r2SCAN+U gives Cd2 Ni1 O4 [P4₁22] a net magnetic moment μ of 0.00 μ_B/atom. r2SCAN meta-GGA gives C1 N3 V4 [P-6m2] a formation energy from the elements of -1.06 eV atom⁻¹. HSE06 hybrid DFT gives Bi1 Na1 O8 W2 [P-1] a theoretical lowest direct bandgap of 4.61 eV and a theoretical Eg^SOC of 4.11 eV. In the lab, Bi1 Na1 O8 W2 (alloy, I41/a) shows a band gap of 3.6 eV (10 K, optical transmission). Boltzmann equation in r2SCAN predicts that ScAsTe [Pnma] has a wave-like tunneling fraction of the lattice thermal conductivity at 300 K from the Boltzmann transport equation with r2SCAN of 3.61 %, a lattice thermal conductivity anisotropy ratio κ_max/κ_min at 300 K (BTE, r2SCAN) of 1.70, a lowest directional κL at 300 K (r2SCAN, phonon BTE) of 3.39 W/(m K), a mean fractional phonon linewidth at T = 300 K from r²SCAN Boltzmann transport calculations of 1.08 % and an average κL (r2SCAN, 300 K) of 4.5 W/(m K). r2SCAN meta-GGA predicts that C4 Sc3 [P4/mnc] has a net magnetic moment μ of 0.00 μ_B/atom. r2SCAN+rVV10 gives a (100) slab of As1 Sb1 Zn2 [P2₁2₁2₁] an E_surf of 0.63 J/m^2. DFT (PBEsol) predicts that C1 Hf3 N1 [R3m] has a theoretical bandgap of 0.00 eV. r2SCAN meta-GGA predicts that Ge3 Mo1 Zr4 [P-31m] has a ρ of 7.51 g cm⁻³, an energy above the lowest-energy combination of other phases of 13 meV per atom, an atomization energy per atom of 5.79 eV atom⁻¹ and a density of states at the Fermi level of 0.48 per eV per atom. PBE0 predicts that K1 La3 Lu2 O12 Ti2 [Pn-3] has an ε_inf of 4.45, a lowest optical phonon frequency at Γ of -49 cm-1 and a highest phonon frequency at Γ with the non-analytical term correction of 760 cm-1. r2SCAN meta-GGA gives Ga4 Mg1 Se7 [Imm2] a compression modulus of 34 GPa. r2SCAN meta-GGA gives a (21-30) slab of H3 Ni1 Sr1 [P6₃/mmc] (no spin) an E_surf of 0.73 J/m^2. r2SCAN+rVV10 predicts that Pt3Bi2Sb [P63/mmc] has a net magnetic moment μ of 0.00 μ_B/atom. r2SCAN+U gives Hf1 In1 O12 Rb2 V3 [P2₁3] an atomic volume of 16.3 Å3/atom. r2SCAN+U gives Ba5 Cu7 K7 O12 [Amm2] a formation energy from the elements of -1.69 eV atom⁻¹. r2SCAN meta-GGA predicts that Lu3 Sb1 Te2 [P-3m1] has a degree of current spin polarization (negative when minority-spin dominated) of 0.00 %, a ħω_p (minimum over directions) of 2.50 eV, a largest principal plasma frequency of 3.62 eV, a ρ0λ of 26.4 10⁻¹⁶ Ω m², a product of bulk resistivity and mean free path along the most favourable axis of 22.5 10⁻¹⁶ Ω m² and a ρλ along the worst axis of 40.1 10⁻¹⁶ Ω m². r2SCAN meta-GGA predicts that Cu3Au-type HfPt₃ has a compression modulus of 252 GPa.